Calculated properties

formula	space group	case	functional	result	expt.
L11 CoPt	-	-1.5% uniaxial strain along [0001]	SevenNet-0 (machine-learned potential)	atomic volume 13.6 Å3/atom	unstrained CoPt (P4/mmm): volume = 13.34 Å³/atom (diffraction)
rhombohedral MnNiSe2	R-3m, rhombohedral	-	r2SCAN	density of states within about 0.2 eV of the Fermi energy 0.760 states/eV per atom; ⟨vF⟩ 4.058 10⁵ m/s; spin polarization around the Fermi energy -42.29 %; largest local spin magnetic moment μ_spin 4.192 μB	-
orthorhombic ordered Ta0.5Nb0.5P	Imm2, orthorhombic	-0.5% biaxial strain in the (010) plane	LDA	longest Nb–neighbour distance in the first coordination sphere 2.508 Å; lattice strain perpendicular to the (010) planes 0.412 %	-
monoclinic TiMoN2	Cc, monoclinic	-	PBEsol	density of states within about 0.4 eV of the Fermi energy 0.393 states/eV per atom	-
monoclinic Pb5ZnS4Se2	C2/m, monoclinic	-	SevenNet-l3i5 (machine-learned potential)	shear modulus (VRH average) 14.55 GPa; E_VRH 35.34 GPa; polycrystalline Poisson's ratio ν (Hill average) 0.214; longitudinal wave velocity of the polycrystalline aggregate 2.378 km/s; transverse sound velocity vt of the polycrystalline aggregate 1.434 km/s; elastic-constant Debye temperature TD 157.1 K	-
GePtS2Se2	P3m1	-	PBE+D3(BJ)	enthalpy of formation -0.31 eV per atom	-
cubic Hf3NbS8	Pm-3m, cubic	at 4.5 GPa	PBE	atomic volume 19.0 Å3/atom	-
beta-magnesium arsenide	P-3m1, trigonal	+1% biaxial strain in the (10-10) plane	GW (G₀W₀@PBE)	calculated minimum direct band gap 1.626 eV	unstrained Mg3As2 (cubic, Ia-3): band gap = 2.6 eV
wurtzite GaSb	P63mc	-	PBEsol	nearest-neighbor distance averaged over all atoms 2.643 Å; lattice parameter a 4.308 Å; cell parameter along the c axis 7.098 Å; average distance from the Ga site to its 4 nearest neighbors 2.646 Å	-
tetragonal NaLaPI	P4/mmm, tetragonal	-	PBE+D3	bulk modulus 47 GPa	-
trigonal EuAl2Si2	P-3m1, trigonal	-	PBEsol	atomic volume 20.6 Å3/atom	volume = 21.98 Å³/atom (293 K, diffraction)
MoSeTe	-	ultrathin sheet, -0.75% uniaxial strain in its plane, at right angles to a shortest lattice vector	revPBE	mh* (harmonic average over directions) 0.822 m0; total energy per atom referenced to zero strain 0.602 meV/atom; in-plane uniaxial stress (+ tensile, − compressive) -0.666 N/m	-